Simulation summary

DFT (r2SCAN) gives LaCu2In4 [Pnma] a D(E_F) of 0.31 per eV per atom.
DFT (r2SCAN) gives PrRhSi2 [Cmcm] a real part ε_1 of the complex permittivity for 633 nm light of 2.5 and an absorptive part ε_2 of the complex permittivity for 633 nm light of 13.
r2SCAN+U+rVV10 gives CoSnF6·6H2O [P-1] an effective mass of electrons of 0.73 m0.
r2SCAN+rVV10 predicts that KPdPSe4 [I4/mcm] has an energy above the hull (EAH) of 14 meV/atom, an E_coh per atom of 3.39 eV per atom and a ρ_calc of 3.94 g/cc.
DFT (r2SCAN) gives Sr8In2Ga [C2/m] a mean atomic volume of 40.3 Å³/atom.
DFT (r2SCAN) gives BaZn(BO3)F [P-6] a n(O 2p) per atom summed over filled states of 5.2, an occupied O 2p band centre relative to the VBM of -2.62 eV, a n(F 2p) per atom summed over filled states of 5.8 and an occupied F 2p band centre relative to the VBM of -3.44 eV.
r2SCAN+U predicts that AgCr2O6 [P-1] has a Pugh's ratio B/G of 2.03, a longitudinal sound velocity of 3.22 km/s, a transverse elastic wave velocity v_t of 1.76 km/s, a mean sound velocity v_m of 1.96 km/s, a Debye temperature of 237 K and a κ_min of 0.62 W/m-K.
DFT (r2SCAN) gives Pb(SH)2 [Pm] a m_h* (5° from a) of 0.32 m0, a hole eff. mass (b direction) of 0.44 m0 and an effective mass of holes at 5° to the ab-plane normal of 1.2 m0.
DFT (r2SCAN) gives Y2Au5Al8Si2 [Cmmm] an average Bader charge of Y of 1.74 e, an average Bader charge of Au of -3.42 e, an average Bader charge of Al of 1.86 e and an average Bader charge of Si of -0.61 e.
r2SCAN+U predicts that MgMnF4 [Cm] has a mean atomic volume of 11.4 Å³/atom.
hybrid DFT (HSE06) gives Ba2SbAt [R-3m] a calculated direct band gap of 1.66 eV, a calculated band gap including spin-orbit coupling of 1.36 eV and a calculated minimum direct band gap with spin-orbit coupling of 1.53 eV.
DFT (r2SCAN) gives MgAg8Ga2 [C2/m] a ΔH_f of -0.04 eV per atom.
Experimentally, NpAu2Si2 (I4/mmm) has a volume of 18.44 Å³/atom (diffraction). DFT (r2SCAN) gives NpAu2Si2 [I4/mmm] a mean atomic volume of 18.8 Å³/atom.
DFT (r2SCAN) gives YHfRh [Imma] a lightness in the CIE L*a*b* color space of 77, a redness (a*) of 1, a yellowness (b*) of 2 and a CIELAB chroma C* of 3.
r2SCAN+rVV10 predicts that the 121Sb Mössbauer spectrum of Ca2Cd2Sb3 [C2/m] has a mean IS (vs. InSb) of 0.63 mm/s.
r2SCAN+rVV10 shifted to the HSE06 gap predicts that Ba3SmInS6 [R-3c] has a n(E ⊥ c) at 589 nm of 2.42 and a n_c(589 nm) of 2.53.